Computed values

tetragonal ScNbGe [#139], V$_\text{Ge}^{0}$ center, 30-atom supercell / r2SCAN / electronic DOS in a window of about ±0.4 eV centered on the Fermi energy 0.836 states/eV per atom
monoclinic ordered Cd$_{0.4}$Zn$_{0.6}$S$_{0.2}$Te$_{0.8}$ [#8], H$_\text{i}^{0}$ center, 40-atom supercell / r2SCAN / maximum host-atom displacement 1.113 Å
indium antimonide-IV [#63] / MACE-MPA-0 (machine-learned potential) (remark: doubtful: it relaxed to a cell whose proportions differ from the given one's by over 8%) / heat of formation -0.01 eV atom⁻¹ [lab value: InSb (zincblende, F-43m): formation enthalpy = -29.3 kJ/mol (298 K)]
hexagonal Ga$_2$AlN$_2$P [#186], C$_\text{P}$ center, 1 in every 6 substituted / PBEsol / electronic DOS in a window of about ±0.4 eV centered on the Fermi energy 0.061 states/eV per atom
WCrB2 [I41md] / HSE06 / electronic DOS in a window of about ±0.2 eV centered on the Fermi energy 0.293 states/eV per atom
tetragonal CoAu$_2$Zn$_5$ (100) [#139], 3.9 Å thick layer / r2SCAN / γ$_{surf}$ 1.04 J/m2
hexagonal hafnium nitride (10$\bar{1}$0) [#194], 8.1 Å thick layer / vdW-DF-cx / electronic DOS in a window of about ±0.2 eV centered on the Fermi energy 0.330 states/eV per atom
cubic ScCu$_6$O$_8$ [#225], V$_\text{O}^{0}$ center, 30-atom cell, chemical potentials of the pure elements / r2SCAN / formation energy E$_f$ 2.27 eV
rhombohedral ordered Hg$_{0.4}$Zn$_{0.6}$Se$_{0.8}$Te$_{0.2}$ (010) [#160], 8.4 Å thick layer / HSE06 / γ$_{surf}$ 0.20 J/m2
zinc-blende copper(I) chloride [#216] / PBEsol / atomic volume 18.5 A^3/atom [lab value: volume = 19.90 Å³/atom (diffraction)]
hexagonal Mg$_3$Y$_3$IrPt$_2$ (10$\bar{1}$0) [#189], 12.6 Å thick layer / HISS (remark: doubtful: it includes the strain energy of another functional's geometry) / γ$_{surf}$ 1.21 J/m2
Ba2CP2Br2 [C2/m] / vdW-DF3-opt2 / atomic volume 32.6 A^3/atom